{"formula": "trigonal Nb6Si3S3Te2Se", "sg": "P31m", "xc": "r2SCAN", "remark": "doubtful: it includes the strain energy of another functional's geometry", "ΔH_f [eV/atom]": -0.62}
{"formula": "monoclinic Pt3Mo8W", "sg": "P2/m", "case": "neutral Pt monovacancy (next to 12 Mo), 24-atom simulation cell, with respect to the elemental phases", "xc": "MACE-MPA-0 (machine-learned potential)", "ΔE_f [eV]": 4.15}
{"formula": "Mn3Fe6Co2Ni4", "sg": "P-1", "xc": "r2SCAN", "near-Fermi-level density of states (DOS, window half-width ≈ 0.4 eV) [states/eV per atom]": 0.790, "spin polarization P close to the Fermi level [%]": -55.45, "maximum local spin moment [μ_B]": 3.400}
{"formula": "Mg3Ir2PtIn3", "sg": "P-62m", "xc": "PBEsol", "volume [A^3/atom]": 17.4}
{"formula": "tetragonal Fe5Cr2", "sg": "I4/mmm", "xc": "PET-OMat-S (machine-learned potential)", "B_0 [GPa]": 156}
{"formula": "tetragonal Cr2ScYO8", "sg": "I-4m2", "xc": "PET-OMat-S (machine-learned potential)", "B_0 [GPa]": 128}
{"formula": "SrPtAu11", "sg": "P-1", "xc": "PBEsol", "near-Fermi-level density of states (DOS, window half-width ≈ 0.4 eV) [states/eV per atom]": 0.292}
{"formula": "orthorhombic BiGaO4", "sg": "Cmmm", "xc": "MACE-MPA-0 (machine-learned potential)", "VRH shear modulus G [GPa]": 66.39, "Hill-averaged Young's modulus [GPa]": 173.6, "ν (Hill average)": 0.307, "polycrystalline longitudinal sound velocity [km/s]": 5.595, "speed of sound (shear waves, polycrystal) [km/s]": 2.950, "Debye temperature (elastic) [K]": 423.9}
{"formula": "tetragonal Ti2GeO6(001) surface", "sg": "P42/mnm", "case": "17.6 Å thick film", "xc": "HSE06", "average nearest-neighbor distance [Å]": 1.862, "z_max − z_min of the slab's atomic positions [Å]": 16.09, "smallest interatomic separation [Å]": 1.801}
{"formula": "orthorhombic calcium thiosilicate (Ca2SiS4)", "sg": "Fddd", "case": "(010) surface plane, 11.9 Å thick film", "xc": "PET-OMat-S (machine-learned potential)", "surface energy σ [J m⁻²]": 0.59}
{"formula": "trigonal Ga2ZnY3", "sg": "P-3m1", "xc": "HSE06", "remark": "doubtful: it includes the strain energy of another functional's geometry", "ΔH_f [eV/atom]": -0.60}
{"formula": "tetragonal Al2InIr3", "sg": "P4/mmm", "xc": "PBEsol", "B_0 [GPa]": 225}
{"formula": "monoclinic Al2CuZr", "sg": "C2/m", "case": "Ta-for-Zr substitution (16-fold site), 1 of 9 replaced", "xc": "AM05", "remark": "doubtful: it includes the strain energy of another functional's geometry", "ΔE_sub [eV]": 0.85}
{"formula": "wurtzite zinc monosulfide", "sg": "P63mc", "xc": "MACE-MPA-0 (machine-learned potential)", "volume [A^3/atom]": 20.3, "expt.": "volume 19.81 Å³/atom (diffraction)"}
{"formula": "monoclinic Zn5CdO6", "sg": "C2/m", "case": "neutral O interstitial, 24-atom supercell", "xc": "HSE06", "largest displacement of a host atom [Å]": 0.553}
{"formula": "orthorhombic Zn2GePbAs4", "sg": "Fmm2", "xc": "LDA", "near-Fermi-level density of states (DOS, window half-width ≈ 0.4 eV) [states/eV per atom]": 0.127}
{"formula": "orthorhombic Ge3O4(010) surface", "sg": "Pbam", "case": "16.7 Å thick film", "xc": "LDA", "calculated minimum direct energy gap [eV]": 1.886}
{"formula": "monoclinic Ga16Cd2Ag18Ca9", "sg": "Cm", "case": "middle pair", "xc": "r2SCAN", "shortest Cd···Cd pair distance d_min [Å]": 4.180}
{"formula": "Zr5CoPb3", "sg": "P63/mcm", "case": "Cu substituting for Co, 1 in 4", "xc": "OFR2", "remark": "doubtful: it includes the strain energy of another functional's geometry", "ΔE_sub [eV]": 0.14}
{"formula": "tetragonal UGeO4", "sg": "I41/a", "case": "neutral Ge monovacancy, 24-atom supercell", "xc": "MVS", "total spin moment m_s of the cell [μ_B]": 4, "maximum local spin moment [μ_B]": 1.077}
{"formula": "InGaSeTe", "sg": "P3m1", "xc": "rVV10", "remark": "doubtful: it relaxed to a cell whose proportions differ from the given one's by over 8%", "lowest optical phonon frequency at Γ (imaginary shown as negative) [cm^-1]": 40.60}
{"formula": "cubic Fe2CrV", "sg": "F-43m", "case": "Ru-for-Fe substitution (next to 4 Cr and 4 Fe), with 12.5% ruthenium", "xc": "r2SCAN", "remark": "doubtful", "near-Fermi-level density of states (DOS, window half-width ≈ 0.4 eV) [states/eV per atom]": 0.933, "spin polarization P close to the Fermi level [%]": 13.31, "total spin moment m_s of the cell [μ_B]": 16.36, "maximum local spin moment [μ_B]": 2.535}
{"formula": "HfFeGe", "sg": "P4/nmm", "case": "(001) surface, 12.4 Å film", "xc": "HSE06", "remark": "doubtful: it includes the strain energy of another functional's geometry", "surface energy σ [J m⁻²]": 1.09}
{"formula": "orthorhombic Mn5Ti6ZrSc4P8", "sg": "Cmm2", "xc": "r2SCAN", "remark": "doubtful", "magnetic moment per atom [μ_B/atom]": 0.42}